DFT results

In experiments on P (Cmce) at ambient pressure, the volume is 19.03 Å³/atom (293 K, diffraction). At the r²SCAN+D3(BJ) level, P (phosphorus) [R3̄m, no. 166] (pressurized to 6 GPa) shows an atomic volume of 19 Å³ per atom.
At the r²SCAN level, Cd₃STe₂ [Cmc2₁, no. 36] shows an atomic volume of 32 Å³ per atom.